Computed values

Q: What does B3LYP give for SrPbHfTiO6 (Pmm2)?
A: The calculated direct gap Eg,dir is 4.782 eV.

Q: What does GGA-PBEsol give for a 2D sheet of Hf2ZrS3Se3 (uniaxial ε = +0.5% along the shortest lattice translation)?
A: The calculated direct gap Eg,dir is 0.741 eV.

Task: estimate the DFT-LDA result for Mg3Al2N4 (C2/c) (+2% biaxial strain in the (100) plane).
Answer: calculated direct gap Eg,dir 2.586 eV

Q: What does HSEsol give for ordered Ge0.375Si0.625 (Pm)?
A: The calculated direct gap Eg,dir is 0.801 eV.

Q: What does DFT-LDA give for CdHgI4 (P-4m2)?
A: The calculated direct gap Eg,dir is 1.240 eV.

Q: What does HSE give for LuSH (P4/nmm) (at the lattice parameters of LaSH)?
A: The calculated direct gap Eg,dir is 2.024 eV.

Task: estimate the GLLB-SC result for Be2YN2Cl (P-6m2) (+0.8% biaxial strain in the (0001) plane).
Answer: calculated direct gap Eg,dir 3.413 eV

Task: estimate the HSE06@PBE result for LaBiAl2O6 (P4/mmm).
Answer: calculated direct gap Eg,dir 4.790 eV

Q: What does DFT-LDA give for cubic PbHfO3 (Pm-3m)?
A: The calculated direct gap Eg,dir is 2.369 eV.
In the lab, PbHfO3 (perovskite, Pbam) shows a band gap of 3.4 eV (optical measurement).

Task: estimate the PBE+D3(BJ) result for AgCu5I6 (Pm) (uniaxially strained by -0.75% along [010]).
Answer: calculated direct gap Eg,dir 1.020 eV

Q: What does GGA-PBEsol give for MgZnO2 (P4/mmm) (+1.5% biaxial strain in the (001) plane)?
A: The calculated direct gap Eg,dir is 2.663 eV.
In experiments on MgZnO2 (alloy, P63mc), the band gap is 4.5 eV (film).

Task: estimate the SCAN result for ordered In0.25Al0.75N (P3m1).
Answer: calculated direct gap Eg,dir 1.527 eV

Task: estimate the GW (G₀W₀@PBE) result for HfSiO4 (hafnium silicate) (Cmmm).
Answer: calculated direct gap Eg,dir 3.687 eV

Q: What does PW91 give for Li2Zn3Te4 (P-43m) (biaxially strained by +1.6% in the (111) plane)?
A: The calculated direct gap Eg,dir is 1.251 eV.

Task: estimate the mBJ result for Ag6AsPS6 (R3) (uniaxially strained by -1.2% along [0001]).
Answer: calculated direct gap Eg,dir 2.292 eV

Q: What does r2SCAN+D3(BJ) give for LiCl (Pm-3m)?
A: The calculated direct gap Eg,dir is 5.901 eV.
Experimentally, LiCl (rock-salt, Fm-3m) has a band gap of 9.5 eV (approximate).

Task: estimate the GGA-PBEsol result for beta-tin monoselenide (biaxially strained by +2% in the (010) plane).
Answer: calculated direct gap Eg,dir 0.344 eV
Experiment gives unstrained SnSe (orthorhombic, Pnma) a smallest direct gap of 1.2 eV (300 K).

Q: What does HSE give for a sheet of HfZrSn2Se8?
A: The calculated direct gap Eg,dir is 1.745 eV.

Q: What does GGA-PBEsol give for NaLiTa2O6 (Amm2)?
A: The calculated direct gap Eg,dir is 2.860 eV.

Q: What does HSE06@PBE give for Al2AsSb (R3m) (-1.5% uniaxial strain along [0001])?
A: The calculated direct gap Eg,dir is 1.092 eV.

Q: What does GGA-PBE give for ordered Sc0.5Ga0.5N (R-3m)?
A: The calculated direct gap Eg,dir is 2.680 eV.

Q: What does WC give for WMoS3Se (P3m1) (biaxially strained by +1% in the (0001) plane)?
A: The calculated direct gap Eg,dir is 1.480 eV.

Task: estimate the PBE0 result for BN (F-43m) (+1% biaxial strain in the (001) plane).
Answer: calculated direct gap Eg,dir 10.99 eV
Experimentally, BN (hexagonal (h-BN), P63/mmc) has a smallest direct gap of 6.4 eV (film, 300 K, photocurrent spectroscopy).

Task: estimate the GGA-PBEsol result for K3Na3Cu6As4 (Cm).
Answer: calculated direct gap Eg,dir 0.728 eV